Computed values

Q: What does M06-SX give for Sc2CI2 in P-3m1, no. 164?
A: The calculated Eg (direct) is 2.200 eV.

Q: What does hybrid DFT (HSE06) give for PtCaO3 in P63mc, no. 186?
A: The ρ is 6.469 g cm⁻³, the average nearest-neighbor distance ⟨dNN⟩ is 2.047 Å, the lattice parameter a is 5.523 Å, the lattice parameter c is 5.502 Å and the average nearest-neighbor distance at the 6-coordinate Pt site is 2.005 Å.

Q: What does DFT (r2SCAN) give for TaW7 in I4/mmm?
A: The lowest ω_opt(Γ) (< 0 if imaginary) is 129.5 cm-1.

Q: What does DFT (LDA) give for ordered Hg0.5Zn0.5Te in P63mc, no. 186?
A: The Voigt–Reuss–Hill shear modulus is 18.71 GPa, the VRH-averaged elastic modulus E is 49.85 GPa, the c11 is 74.25 GPa, the c12 is 38.88 GPa, the c13 is 32.57 GPa and the c33 is 89.68 GPa.

Task: estimate the rMS-RPBEl result for SnHf3O2 in C2/m, no. 12.
Answer: N(E) within ~0.4 eV of EF 0.378 states/eV per atom

Task: estimate the MS-B86bl result for CdMo3 in Pm-3n, no. 223.
Answer: formation energy 0.36 eV atom⁻¹

Task: estimate the DFT (r2SCAN) result for CoPtNi2Al4 in P4mm (remark: without LO-TO splitting).
Answer: highest-frequency Γ mode without LO–TO splitting 398 cm-1

Q: What does TASK give for Al3Ag4MgCa2 in P-4m2, no. 115?
A: The calculated VBM–CBM gap is 0.00 eV.

Q: What does DFT (r2SCAN) give for PtCo8Nb3 in P3m1, no. 156?
A: The lattice parameter a is 4.755 Å, the lattice parameter c is 7.798 Å, the ρ is 10.28 g cm⁻³, the average nearest-neighbor distance ⟨dNN⟩ is 2.487 Å, the d_min(Pt–first shell) is 2.763 Å and the distance from Pt to its farthest first-shell neighbor is 2.889 Å.

Task: estimate the HSE06+D3 result for C8H20Cu2I2N4S4 in P-1, no. 2 (under 2 GPa).
Answer: lattice parameter a 7.160 Å, b-axis lattice constant 7.626 Å, lattice parameter c 8.992 Å, ρ 2.558 g cm⁻³, average nearest-neighbor distance ⟨dNN⟩ 1.278 Å and d_min(Cu–first shell) 2.279 Å
When C8H20Cu2I2N4S4 (P-1) is measured, a = 7.429, b = 8.076, c = 9.614 Å (single crystal, 296 K, single-crystal X-ray diffraction, on the paper's own axes).

Q: What does PET-OMAD-S (machine-learned potential) give for Ga6P4SbAs in C222, no. 21?
A: The lowest ω_opt(Γ) (< 0 if imaginary) is 70.46 cm-1.

Task: estimate the TASK result for BI3 in P63/m, no. 176 (under 6 GPa).
Answer: mh* (harmonic average over directions) 0.601 mₑ

Q: What does hybrid DFT (HSE06) give for CrB-type YSi ([001]–[010] shear strain: +2.25%)?
A: The calculated VBM–CBM gap is 0.00 eV.
Measurements on unstrained YSi (Cmcm) find a band gap of 0 eV (metallic, no gap).

Q: What does DFT (PBEsol) give for Pd2CoLa3Mg3 in P-62m, no. 189?
A: The volume per atom is 22.4 Å3/atom.

Q: What does DFT (r2SCAN) give for Ga2Ir2Mg in P4/mbm, no. 127 (under 1.5 GPa)?
A: The change in cell volume is -0.802 %.

Q: What does rVV10 give for Ni6MnTa in P4/mmm, no. 123 (remark: without LO-TO splitting)?
A: The highest-frequency Γ mode without LO–TO splitting is 262 cm-1.

Task: estimate the hybrid DFT (HSE06) result for Al4SrBaS8 in C222, no. 21.
Answer: volume per atom 24.8 Å3/atom

Q: What does DFT (r2SCAN) give for NiCu4Si2S7 in C2, no. 5 (under 1.5 GPa)?
A: The volume per atom is 17.0 Å3/atom.
In experiments on NiCu4Si2S7 (C2) at ambient pressure, the volume is 17.69 Å³/atom (diffraction).

Task: estimate the HSE03 result for TiO in P-62m, no. 189.
Answer: N(E) within ~0.2 eV of EF 0.073 states/eV per atom

Q: What does mBEEF give for TaZr2TiN2 in Amm2?
A: The volume per atom is 14.2 Å3/atom.

Q: What does hybrid DFT (HSE06) give for WAs2 in C2/m, no. 12?
A: The N(E) within ~0.2 eV of EF is 0.255 states/eV per atom.

Task: estimate the DFT (r2SCAN) result for Fe6GaSi in P-6m2.
Answer: N(E) within ~0.2 eV of EF 0.574 states/eV per atom, spin polarisation near the Fermi level -27.55 % and max. atomic spin moment ms 2.559 μB

Task: estimate the PET-OMat-S (machine-learned potential) result for Al5NiPtBa in Imm2, no. 44.
Answer: formation energy -0.60 eV atom⁻¹

Q: What does DFT (r2SCAN) give for W5Si3 in I4/mcm, no. 140 (under 12 GPa)?
A: The N(E) within ~0.4 eV of EF is 0.501 states/eV per atom.

Task: estimate the PET-OMat-S (machine-learned potential) result for YbTlSe2 in P63/mmc, no. 194.
Answer: Voigt–Reuss–Hill shear modulus 21.96 GPa, VRH-averaged elastic modulus E 55.62 GPa, c11 70.23 GPa, c12 23.62 GPa, c13 24.57 GPa and c33 71.21 GPa

Task: estimate the revPBE0 result for AgLaSrS2Se in Cmcm, no. 63.
Answer: calculated VBM–CBM gap 3.38 eV

Q: What does DFT (r2SCAN) give for Ni2RuCdC in P4/mmm, no. 123 (uniaxial strain ε = +3% along [100])?
A: The volume per atom is 12.2 Å3/atom.

Task: estimate the PET-MAD-S 1.6 (machine-learned potential) result for Hg2ZnSTe2 in P3m1, no. 156.
Answer: K0 45 GPa

Q: What does PET-OMat-S (machine-learned potential) give for Ru5Mo in Cmmm, no. 65 (+2% equibiaxial strain in (001))?
A: The ΔE vs. the undeformed cell is 12.48 meV atom⁻¹ and the mean in-plane stress (negative in compression) is 7.061 GPa.

Task: estimate the MVS result for ordered CdS0.75Te0.25 in C2/c, no. 15.
Answer: calculated Eg (direct) 0.800 eV

Task: estimate the DFT (r2SCAN) result for Pt12MnTi3 in Im-3m, no. 229 (at the lattice parameters of MnCr3Pt12).
Answer: magnetic moment per atom 0.33 μB per atom

Q: What does hybrid DFT (HSE06) give for Pb3CaGe2O8 in C2, no. 5 (uniaxial strain ε = +0.5% along [010])?
A: The calculated VBM–CBM gap is 4.02 eV.